Simulation summary

[vdW-DF2] B19 TiPt in Pmma, no. 51: cell volume per atom = 16.9 Å^3/atom [experiment: TiPt (Pm-3m): volume = 16.26 Å³/atom (diffraction)]
[MS2] Zr₅Ge₃ in P6₃/mcm, no. 193: cell volume per atom = 19.5 Å^3/atom
[MACE-MPA-0 (a learned potential that was trained on PBE), at its own relaxed structure and not DFT's] cubic tin telluride: cell volume per atom = 32.7 Å^3/atom [experiment: volume = 31.55 Å³/atom (diffraction)]
[rev-vdW-DF2] alpha-ferric oxide: cell volume per atom = 9.8 Å^3/atom [experiment: volume = 10.06 Å³/atom (diffraction)]
[PBE+D3] distorted-rutile niobium dioxide in I4₁/a, no. 88: cell volume per atom = 11.8 Å^3/atom [experiment: volume = 11.72 Å³/atom (diffraction)]
[rev-vdW-DF2] hexagonal close-packed lutetium: cell volume per atom = 28.0 Å^3/atom [experiment: volume = 29.50 Å³/atom (diffraction)]
[DFT-PBE] rock-salt strontium oxide in Fm-3m, no. 225: cell volume per atom = 17.5 Å^3/atom [experiment: volume = 14.99 Å³/atom (diffraction)]
[vdW-DF3-opt2] cubic zinc telluride: cell volume per atom = 28.7 Å^3/atom [experiment: volume = 28.22 Å³/atom (diffraction)]
[DFT-PBEsol] Li₂ZnGe in F-43m, no. 216: cell volume per atom = 14.0 Å^3/atom [experiment: volume = 14.28 Å³/atom (diffraction)]
[RPBE] Na2Ta4O11 in R-3c: cell volume per atom = 12.6 Å^3/atom [experiment: volume = 11.92 Å³/atom (293 K, diffraction)]
[rev-vdW-DF2] Cs2ZnGe3Se8 in P212121: cell volume per atom = 30.1 Å^3/atom [experiment: volume = 30.14 Å³/atom (293 K, diffraction)]
[PBE0] spinel CdIn2O4 in Fd-3m: cell volume per atom = 13.9 Å^3/atom [experiment: volume = 13.75 Å³/atom (diffraction)]